DFT results

Calculations on orthorhombic ZrV2C [Cmcm] with DFT-r2SCAN yield a cell volume per atom of 12.9 A^3/atom. Calculations on TiTaNbCo [F-43m] with DFT-HSE06 yield a cell volume per atom of 15.2 A^3/atom. Calculations on Pd2In3 [P-3m1] with PET-OMat-S (machine-learned potential) yield a cell volume per atom of 20.8 A^3/atom. Calculations on Y2Co3RuSi4 [P-4m2] with PET-OMat-S (machine-learned potential) yield a cell volume per atom of 15.2 A^3/atom. Calculations on orthorhombic LuScNi2Al4 [Amm2] (1 + 1 superlattice) with DFT-r2SCAN yield a cell volume per atom of 16.3 A^3/atom. With DFT-PBEsol, we obtain for tetragonal Ti2Ta2GeSi [P4mm] a cell volume per atom of 15.6 A^3/atom. Calculations on orthorhombic Ga2AsP [Pmc21] (1 + 1 superlattice) with GFN1-xTB (tight binding) yield a cell volume per atom of 23.2 A^3/atom. Calculations on tetragonal Al2SbAs [P-421m] (2 + 2 superlattice) with DFT-PBEsol yield a cell volume per atom of 27.2 A^3/atom. Calculations on L12 Pt3Sn with LAK yield a cell volume per atom of 17.0 A^3/atom. Experimentally, it has a volume of 16.00 Å³/atom (diffraction). With rev-vdW-DF2, we obtain for tetragonal La2Rh2B2CN [P4mm] (1 + 1 superlattice) a cell volume per atom of 14.3 A^3/atom. Calculations on NiMoAs2 [P63/mmc] with DFT-r2SCAN yield a cell volume per atom of 15.2 A^3/atom. With PET-MAD-S 1.6 (machine-learned potential), we obtain for monoclinic In4TeS [Cm] (1 + 1 superlattice) a cell volume per atom of 28.0 A^3/atom. Calculations on tetragonal Zn2SSe [I-42d] with optB86b-vdW yield a cell volume per atom of 21.3 A^3/atom. Calculations on orthorhombic Gd4BiSbO4 [Pmmn] (2 + 2 superlattice) with DFT-HSE06 yield a cell volume per atom of 20.6 A^3/atom. Calculations on tetragonal La2AgAuIn6 [P4mm] (2 + 2 superlattice) with DFT-HSE06 yield a cell volume per atom of 25.5 A^3/atom. With r2SCAN+D3(BJ), we obtain for NbSe2 [R3m] a cell volume per atom of 21.8 A^3/atom. Measurements on NbSe2 (P-6m2) find a volume of 21.56 Å³/atom (diffraction). Calculations on orthorhombic Sr4CdInSi2 [Pmm2] (2 + 2 superlattice) with DFT-r2SCAN yield a cell volume per atom of 32.0 A^3/atom. Calculations on rhombohedral Hf4Ga2BC [R3m] (2 + 2 superlattice) with DFT-r2SCAN yield a cell volume per atom of 16.9 A^3/atom. Calculations on monoclinic BaLiAgGa [P21/m] (2 + 2 superlattice) with SevenNet-l3i5 (machine-learned potential) yield a cell volume per atom of 26.8 A^3/atom. Calculations on MnPd2Pt2Ni3 [P4/nmm] (2 + 2 superlattice) with PET-OMat-S (machine-learned potential) yield a cell volume per atom of 13.6 A^3/atom. Calculations on D03 TaW3 with DFT-HSE06 yield a cell volume per atom of 16.2 A^3/atom. With PET-MAD-S 1.6 (machine-learned potential), we obtain for orthorhombic Nb2Al3Pt3 [Pmmn] (2 + 2 superlattice) a cell volume per atom of 15.6 A^3/atom. Calculations on cubic MnNbCo4 [F-43m] (1 + 1 superlattice) with DFT-PBEsol yield a cell volume per atom of 11.8 A^3/atom. Calculations on tetragonal Zr4FeCo [I422] with DFT-r2SCAN yield a cell volume per atom of 18.5 A^3/atom.